optB88-vdW//r2SCAN+rVV10 run on native-oxide model for ruthenium consisting of a disordered RuO2 layer on Ru(0001) with 3.8 OH per square nanometre, reaction O-H* + Hf(NMe2)4 → O-Hf(NMe2)3* + HNMe2 (Hf(NMe2)4 = tetrakis(dimethylamido)hafnium), in-plane cell area 1.57 nm² (remark: r2SCAN+rVV10 missed its lab check on barriers; its electronic state is in doubt; one patch of a glass that a learned potential made) finished: transition-state energy relative to the separated reactants = -3.22 eV
DFT-r2SCAN run on orthorhombic ScNiB4 (space group Pbam, No. 55), c < a < b setting finished: length of lattice vector a = 5.775 Å, cell parameter along the b axis = 11.200 Å, unit cell dimension c = 3.236 Å; vs experimental value: a = 5.785, b = 11.208, c = 3.274 Å (diffraction, on the paper's own axes)
DD-r2SCAN run on diamond (C), substitutional Hf, M_tot = 0 μ_B at q = 0, M_tot = 1 μ_B at q = -1 (remark: the carrier changes its orbital on the way; from an extrapolated curve; such barriers missed their lab check, and real ones can be far lower) finished: Eb,n (classical, CC diagram, q = 0 before capture) = 0.04 eV
rev-vdW-DF2 run on B2H6 adsorbed on bare cubic TaN(100), distorted, coverage 0.65 per nm², reacted: 1 of its B on 1 N and 1 Ta, 2 of its H on 1 Ta, 1 of its B on 1 Ta, rearranged, and in the adsorbate 1 B-H bond opened (remark: the same calculation in r2SCAN+rVV10 missed its lab check; the thin slab distorts; the surface is metastable, as it has a lower form; other products may be lower) finished: energy of reactive adsorption from the gas phase, negative for exothermic adsorption = -1.64 eV
RPBE//rev-vdW-DF2 run on elementary step AlH(CH3)2* + CuCl* → AlH(CH3)2Cl* + Cu* on Al-terminated θ-CuAl2(001) (remark: this method puts whole depositions too far uphill; an adsorbate has partly split; the surface itself rearranges) finished: reaction energy at infinite separation of the adsorbed species = 0.09 eV
harmonic transition-state theory on rev-vdW-DF2 run on the reaction SiH2I2* → SiHI2* + H* on Si-terminated tetragonal MoSi2(112) precovered with 12.1 O per nm², 1.24 nm² cell (remark: this method missed its lab check on clean surfaces' barriers; the layer has a lower arrangement that the search missed; the surface itself rearranges; may include a further rebuilding of the surface) finished: log10 of the reactive uptake coefficient at 300 °C, excluding site blocking by the layer = -7.4
DFT-r2SCAN run on orthorhombic HfO2 (space group Pca2_1, No. 29), H interstitial complexed with Al replacing Hf, charge -2, C1 symmetry, atom: the defect's H, with 3 Hf and 5 O as neighbours finished: highest single-atom vibrational wavenumber with all other atoms frozen = 1556 1/cm, single-atom vibrational frequency along the axis of intermediate stiffness with all other atoms frozen = 1162 1/cm, ν̃_E (softest axis, all other atoms fixed) = 1087 1/cm
r2SCAN + harmonic transition-state theory run on a Si dangling bond (backed by two Si and one O) near the interface of HfSiO4 on Si(001), 0.6 Å into the Si from interface 2, the lower (001) face of Si against HfSiO4, total charge 0, reaction: Si-H → bare Si + H in a nearby bond (remark: one path at one site in one model; only H's modes are counted; no tunnelling; the same calculation in HSE06 missed its lab check) finished: forward H/D kinetic isotope effect at 125 °C = 1.8, forward H/D kinetic isotope effect at 400 °C = 1.6
harmonic transition-state theory on RPBE//rev-vdW-DF2 run on surface step CH3C(CH2)N* + O* → CH3C(CH)N* + OH* on the (0001) face of cobalt finished: log10 of the forward reaction rate per site in s⁻¹ at unit coverages and 200 °C = 2.2, log10 of the forward reaction rate per site in s⁻¹ at unit coverages and 300 °C = 4.1, log10 of the forward reaction rate per site in s⁻¹ at unit coverages and 400 °C = 5.5, log10(k_rev/s⁻¹) at 300 °C, per site at unit coverages = 6.4
rev-vdW-DF2 run on OH-terminated α-cristobalite SiO2(101) with 4.9 single Si-OH groups per nm², band of the rock of CH2 bonded to C and Si (mixed with the antisymmetric Si-O stretch of O bonded to C and Si; the higher in wavenumber of 2 such; one mode per cell) at the reacting site after the step O-H* + Si(nPr)(OMe)3 → O-Si(nPr)(OMe)2* + MeOH, 1.6 nm² per periodic cell (remark: not checked against measurements; the product may have lower forms) finished: infrared intensity I⊥ (per cell, field perpendicular to the surface plane) = 0.5 km/mol
r2SCAN+rVV10 run on hydroxylated monoclinic ZrO2(-111), with 4.5 bridging OH per nm², pyridine adsorbed, 1.33 nm² cell (remark: includes a rearrangement of the surface) finished: dipole moment change per cell upon adsorption (positive end outward = positive) = 0.53 e Å, ΔE_ZPE of adsorption = 0.06 eV, harmonic adsorption entropy at 250 °C and 1 bar = -168 J/(mol K)
PW6B95-D3(BJ)//ωB97X-D3(BJ) (ωB97X-V for some structures) run on gas-phase reaction MoOF4 + Si(OH)(NH2)3 → MoO(OSi(NH2)3)F3 + HF, second reactant: a molecular model of a silanol on nitride; surface modeled: silicon nitride (remark: not checked against measurements; the new group bends back onto the metal, which a surface may not allow) finished: reaction enthalpy ΔHr (298 K) = -48.7 kJ/mol